1. TiSnS2Se2, sheet, on the lattice of HfSnS2Se2: DFT (LDA) WF 6.3 eV
2. Ag3Cr2Ti4O13 (C2/m): PBE+U net magnetization 0.2 μB per atom
3. HfTeO4 (Cmmm): DFT (LDA) (remark: doubtful) electron effective mass 0.43 m₀
4. In3GaN4 (P-43m), -0.75% biaxial strain in the (001) plane: GFN1-xTB (tight binding) mean atomic volume 16 Å^3/atom
5. aluminum tantalate (AlTaO4) (P-4m2): HSE06@PBE calculated bandgap 5.1 eV
6. Zr7P4O8 (P-1), +1% uniaxial strain along [010]: DFT (PBEsol) mean atomic volume 16 Å^3/atom
7. cubic PTO (Pm-3m): DFT (r2SCAN) mean atomic volume 12 Å^3/atom; vs experiment: PbTiO3 (P4mm): volume 12.63 Å³/atom (diffraction)
8. wurtzite silicon carbide: GFN1-xTB (tight binding) total-energy difference E − E_R3m 25.82 meV per atom
9. Sn2ZnCdO6 (R3), [11-20] axis strained uniaxially by -0.5%: PET-OMAD-S (machine-learned potential) mean atomic volume 12 Å^3/atom
10. zirconium silicon sulfide (ZrSiS) (P4/nmm): DFT (LDA) (remark: doubtful) Voigt–Reuss–Hill shear modulus 101.3 GPa, isotropic Young's modulus in the Voigt–Reuss–Hill (VRH) scheme 247.8 GPa, single-crystal elastic constant C11 285.9 GPa, single-crystal elastic constant C12 89.79 GPa, single-crystal elastic constant C13 84.82 GPa, single-crystal elastic constant C33 253.9 GPa
11. L10 FeNi (P4/mmm): DFT (PBE) net magnetization 1.6 μB per atom; vs experiment: Fe0.5Ni0.5 (alloy, Fm-3m): saturation moment per atom 1.65 μB (magnetisation)
12. Mo2WTaS8 (Pmm2): PBE+D3(BJ) mean atomic volume 18 Å^3/atom
13. Zn2MgO3 (P3m1): DFT (PBE) calculated bandgap 1.2 eV; vs experiment: Zn2MgO3 (alloy, P63mc): band gap 3.99 eV (film, optical transmission)
14. Ni2PtFe (P2/m): DFT (PBE) (remark: doubtful: it includes the strain energy of another functional's geometry) ΔE_f -0.1 eV atom⁻¹
15. Nb2NAsO (P2/m), at 2 GPa: DFT (PBEsol) mean atomic volume 18 Å^3/atom
16. marcasite FeS2 (Pnnm), +2% biaxial strain in the (001) plane, other dimensions held: DFT (r2SCAN) lowest zone-center optical phonon frequency (negative if imaginary) 203.8 cm-1
17. GeSi5C5Sn (P3m1), +0.5% biaxial strain in the (0001) plane: DFT (PBE) mean atomic volume 13 Å^3/atom
18. HfTiN2 (Cm): DFT (LDA) (remark: doubtful: it includes the strain energy of another functional's geometry) ΔE_f -2.1 eV atom⁻¹
19. MoW2N3 (P-6m2), [1-100] axis strained uniaxially by -3%: DFT (LDA) mean atomic volume 10 Å^3/atom
20. SnVTe4 (P3m1): DFT (LDA) density of states within about 0.2 eV of the Fermi energy 0.787 states/eV per atom, spin polarization P close to the Fermi level 51.71 %, max. atomic spin moment m_s 1.463 μ_B
21. SnGe9Si2 (P3m1), -1.2% biaxial strain in the (0001) plane: GFN1-xTB (tight binding) calculated bandgap 0.0 eV
22. ordered PtCd0.5Zn0.5 (P4/mmm): DFT (PBEsol) ΔE_f -0.5 eV atom⁻¹
23. CdMnTe2 (R3m), pressure: 1 GPa: DFT (PBEsol) (remark: not the ground state) volume strain ε_V -2.205 %
24. zincblende gallium antimonide (F-43m), [110] axis strained uniaxially by +1.5%: DFT (PBE) total energy per atom referenced to zero strain 1.353 meV per atom, uniaxial stress σ (positive in tension) 1.052 GPa